Simulation summary

Crystal, Symmetry, System, experiment, Theory, Remark, Result
Ag3Al5, P4/mmm, (001) in-plane biaxial strain of +3%, -, DFT (PBEsol), -, density of states within about 0.2 eV of the Fermi energy 0.351 states/eV per atom; ΔE vs. the undeformed cell 14.77 meV per atom; average in-plane stress (σxx + σyy)/2 (tensile > 0) 4.516 GPa
Co3Cu2, P-3m1, "+3.6% uniaxial strain along [0001], other dimensions held", -, DFT (PBEsol), doubtful, ΔE vs. the undeformed cell 13.99 meV per atom
RuCoAl, Cmcm, (001) in-plane biaxial strain of +1%, -, DFT (PBEsol), -, cell volume per atom 12.7 A^3/atom
olivine dimagnesium silicate, -, -, "a = 10.201, b = 5.984, c = 4.755 Å (diffraction, on the paper's own axes), density 3.21 g/cm³ (forsterite, given as specific gravity)", DFT (r2SCAN), -, unit-cell parameter a 10.16 Å; b lattice parameter 5.962 Å; length of lattice vector c 4.748 Å; ρ 3.249 g/cm³; average nearest-neighbour interatomic distance 1.754 Å; d_min(Mg–first shell) 2.042 Å
K2TaBiO6, Fm-3m, in the unit cell of K2TaNbO6, -, GW (G0W0 from PBE), -, computed energy band gap 2.83 eV
tetradymite-type Bi2SeTe2, -, -, -, r2SCAN+D3(BJ), -, ΔE (vs. Cm phase) -104.0 meV per atom
GaY3N4, P-43m, -, -, GW (G0W0 from PBE), -, computed direct band gap 1.114 eV
TiSiC2, P3m1, -, -, PET-OMat-S (machine-learned potential), -, cell volume per atom 11.9 A^3/atom
SnZrWSe6, P3m1, -, -, rev-vdW-DF2, -, cell volume per atom 23.9 A^3/atom
SiGe3O8, P3m1, -, -, SevenNet-l3i5 (machine-learned potential), -, E_f -1.81 eV atom⁻¹
Nb7MoN8, Pmm2, -, -, PET-OMat-S (machine-learned potential), -, bulk elastic modulus 326 GPa
AlN, F-43m, +2.25% biaxial strain in the (111) plane, unstrained AlN (P63mc): volume 10.43 Å³/atom (diffraction), DFT (PBEsol), -, cell volume per atom 10.9 A^3/atom